Simulation summary

Crystal	Space group	System	Method	Remark	Result	expt.
SmAgSe2	R-3m	-	r²SCAN+rVV10	-	volume per atom 24.5 Å3/atom	-
CsVCl3	P63/mmc	transition: Néel	r²SCAN linear response	-	Curie-Weiss temperature from linear response -387 K; magnon bandwidth from linear-response theory 92 meV; magnon velocity from linear response 42.3 km/s	-
Be2(SO4)F2	C2	-	DFT-r2SCAN	without LO-TO splitting	top zone-centre optical mode 1199 cm^-1	-
MgSeO3	P213	-	DFT-PBE	-	E_form -1.55 eV per atom	MgSeO3 (phase not stated): formation enthalpy -899.75 kJ/mol (298 K)
Cs2CaCl4	I4/mmm	-	r²SCAN0	-	E_form -2.56 eV per atom	-
NaNbSe2	P6_3/mmc	-	DFT-r2SCAN	-	volume per atom 20.4 Å3/atom	volume 20.10 Å³/atom (diffraction)
EuRh2Be2	I4/mmm	-	DFT-PBE	-	E_form -0.48 eV per atom	-
Bi2CoO2F4	P-1	-	r²SCAN+U	-	maximum magnetic moment on an individual atom 2.62 μ_B; saturation magnetization 0.00 T; E(lowest non-FM order) − E(FM) -19 meV per magnetic atom	Bi2CoO2F4 (n = 1 Aurivillius, orthorhombic P21ab, Pca21): ordered moment 2.5 μB (for Co, 5 K, neutron powder diffraction)
FeGeO3(OH)	Pmn2_1	-	r²SCAN+U	-	total magnetic moment per atom 0.00 Bohr magnetons per atom	-
La2MnFeO6	P-1	-	r²SCAN+U	-	theoretical E_gap 0.61 eV	-
KTl2AlF6	Fm-3m	-	DFT-r2SCAN	-	E_form -2.99 eV per atom	-
NiCoF6	P21/c	-	r²SCAN+U	-	theoretical direct band gap 1.42 eV	-